When C18H10S4 [P-1] (at 4 GPa) is calculated with SCC-DFTB+LJ (tight binding), the average electron effective mass is 1.13 m₀.
When hexagonal BaAu3Ni2 [P6/mmm] is calculated with DFT-PBEsol, the cell volume per atom is 18.5 A^3/atom.
When orthorhombic La2Ag3Au [Pmm2] is calculated with AM05, the density of electronic states g(E) within roughly 0.2 eV on either side of the Fermi level is 0.825 states/eV per atom.
We ran RPA@r2SCAN on tetragonal ZrPt2Ni [I4/mmm] (remark: doubtful: it includes the strain energy of another functional's geometry) and found that its formation energy per atom is -0.87 eV atom⁻¹.
When rhombohedral CdSc2SnO6 [R3] (in the unit cell of MgSc2SnO6) is calculated with DFT-PBEsol, the average electron effective mass is 0.42 m₀.
We ran r2SCAN0 on rhombohedral Al6N5As [R3] and found that its cell volume per atom is 11.8 A^3/atom.
When trigonal Nb2Co4Al3 [P-3m1] is calculated with DFT-r2SCAN, the density of electronic states g(E) within roughly 0.2 eV on either side of the Fermi level is 0.433 states/eV per atom, the spin polarisation in the vicinity of the Fermi level is 26.83 %, the shear modulus (VRH average) is 85.69 GPa, the VRH Young's modulus is 221.2 GPa, the elastic constant C11 is 309.9 GPa and the elastic constant C12 is 108.0 GPa.
When orthorhombic Pb2SnC2 [Imm2] is calculated with r2SCAN+rVV10, the density of electronic states g(E) within roughly 0.2 eV on either side of the Fermi level is 0.355 states/eV per atom.
When Hf2TiCrN4 [Pmm2] (-0.8% biaxial strain in the (100) plane) is calculated with DFT-PBEsol, the a is 3.101 angstrom, the lattice constant b is 4.359 angstrom, the cell parameter along the c axis is 6.029 angstrom, the density ρ is 10.45 g/cm³, the mean distance to the closest neighbouring atom is 2.121 angstrom and the minimum distance from N to its nearest neighbors is 2.062 angstrom.
When Sn7SSe5Te [R3m] is calculated with DFT-r2SCAN (remark: doubtful: the cells may differ in a second way, such as a distortion that only some of them made, so their differences needn't come from the stated change), the computed E_gap is 0.26 eV.
When hexagonal BeSe2 [P6_3/mmc] (at 2 GPa) is calculated with DFT-HSE06, the computed E_gap is 0.00 eV.
We ran DFT-HSE06 on monoclinic La4PdO7 [C2/m] (-3% strain applied along the [100] axis) and found that its computed E_gap is 2.15 eV.
When orthorhombic Si2CN4 [Aea2] ((010) plane strained biaxially by -3%) is calculated with GLLB-SC, the average electron effective mass is 1.04 m₀.
When orthorhombic Co3Cu5 [Pmm2] is calculated with DFT-HSE06, the magnetization M is 0.74 Bohr magnetons per atom.
When rhombohedral LiH3N3C3Se3Cl [R3m] is calculated with DFT-PBEsol, the formation energy per atom is -0.14 eV atom⁻¹.
We ran r2SCAN+rVV10 on orthorhombic GaBN2 [Aem2] (at 4 GPa) and found that its a is 5.818 angstrom, its lattice constant b is 5.714 angstrom, its cell parameter along the c axis is 4.758 angstrom, its density ρ is 4.559 g/cm³, its mean distance to the closest neighbouring atom is 1.548 angstrom and its minimum distance from B to its nearest neighbors is 1.454 angstrom.
When rhombohedral HfSiC2 [R3m] is calculated with DFT-PBEsol, the onset of the high-absorption region (α ≥ 10/μm) is 1.641 eV, the 589 nm reflectivity is 36.88 %, the 589 nm refractive index is 3.825, the optical constant k at λ = 589 nm is 0.981, the 193 nm refractive index is 2.236 and the optical constant k at λ = 193 nm is 2.160.
We ran SevenNet-0 (machine-learned potential) on BaIn2O4 [P21/m] and found that its compression modulus is 97 GPa.
We ran SevenNet-l3i5+D3(BJ) (machine-learned potential) on monoclinic BaSbSe2F [P2_1/c] and found that its formation energy per atom is -1.76 eV atom⁻¹.
We ran DFT-HSE06 on trigonal HgSe [P3_221] (+2.4% strain applied along the [1-100] axis) and found that its cell volume per atom is 29.8 A^3/atom. Experimentally, unstrained HgSe (F-43m) has a volume of 27.98 Å³/atom (diffraction).
When orthorhombic Fe4Pt2Au3 [Imm2] is calculated with PET-OMat-S (machine-learned potential), the compression modulus is 123 GPa.
We ran DFT-HSE06 on trigonal ScCsSe2O8 [P-3m1] and found that its cell volume per atom is 19.4 A^3/atom.
When cubic Lu3TlC [Pm-3m] is calculated with PET-MAD-S 1.6 (machine-learned potential) (remark: without LO-TO splitting), the top zone-centre optical mode is 426 1/cm.
When monoclinic C8H18N2O4 [C2/m] is calculated with PET-OMat-S+D3(BJ) (machine-learned potential) (remark: without LO-TO splitting), the top zone-centre optical mode is 3075 1/cm.
When orthorhombic MnAl [Imma] (ISPIN = 1) is calculated with DFT-HSE06, the density of electronic states g(E) within roughly 0.4 eV on either side of the Fermi level is 0.703 states/eV per atom.
We ran DFT (LDA) on tetragonal Cu5S4Te [I-4] and found that its formation energy per atom is -0.15 eV atom⁻¹.
We ran SevenNet-0 (machine-learned potential) on trigonal CaIrAlO6 [P-31c] and found that its shear modulus (VRH average) is 34.59 GPa, its VRH Young's modulus is 91.84 GPa, its elastic constant C11 is 172.0 GPa, its elastic constant C12 is 92.68 GPa, its elastic constant C13 is 59.65 GPa and its elastic constant C33 is 91.62 GPa.
We ran DFT-r2SCAN on monoclinic Zr8MnNi [C2/m] and found that its minimum distance from Mn to its nearest neighbors is 2.678 angstrom and its largest Mn–ligand distance in the first coordination shell is 2.835 angstrom.
When PdPtNiTe6 [P312] is calculated with DFT (LDA), the density of electronic states g(E) within roughly 0.2 eV on either side of the Fermi level is 0.461 states/eV per atom.
We ran PET-OMAD-S+D3(BJ) (machine-learned potential) on monoclinic AlGaSe2 [Cm] and found that its lowest zone-center optical phonon frequency (negative if imaginary) is 48.21 1/cm.
We ran DFT-r2SCAN on monoclinic InAu2Sb [P2_1/m] and found that its density of electronic states g(E) within roughly 0.2 eV on either side of the Fermi level is 0.416 states/eV per atom.
When orthorhombic TaMo3Se8 [Imm2] is calculated with DFT-r2SCAN, the density of electronic states g(E) within roughly 0.4 eV on either side of the Fermi level is 0.303 states/eV per atom.